Computed values

- pyrite-type HInO2, initial structure: P213: DFT-LDA calculated bandgap 1.89 eV [expt.: HInO2 (Pmn21): optical gap 3.7 eV (at an unstated temperature, by diffuse reflectance, on a powder)]
- rhombohedral silver bismuth selenide [R-3m], uniaxial strain ∥ [0001]: +1.5%: DFT (PBE) unit cell dimension a 4.178 angstrom, lattice parameter c 20.16 angstrom, theoretical density 7.761 g/cm³, mean distance to the closest neighbouring atom 2.918 angstrom, d_min(Ag–first shell) 2.895 angstrom, longest Ag bond length in the first coordination shell 2.895 angstrom [expt.: unstrained AgBiSe2 (P-3m1): density 7.95 g/cm³ (300 K, X-ray density); unstrained AgBiSe2 (R-3m): a = 4.165, c = 19.793 Å (diffraction)]
- PbSnO2S [P4/mmm]: DFT (PBEsol) second-order elastic constant C44 32.47 GPa, VRH Poisson's ratio 0.262, longitudinal sound velocity vl (polycrystalline) 4.876 km/s, aggregate shear-wave velocity VS 2.768 km/s, Debye temperature from elastic wave velocities 354.1 K
- WMo2VTe8 [Pm], +0.5% biaxial strain parallel to (001): PBE+D3(BJ) unit cell dimension a 6.352 angstrom, lattice parameter b 3.487 angstrom, lattice parameter c 13.04 angstrom, theoretical density 8.343 g/cm³, mean distance to the closest neighbouring atom 2.716 angstrom, d_min(Te–first shell) 2.657 angstrom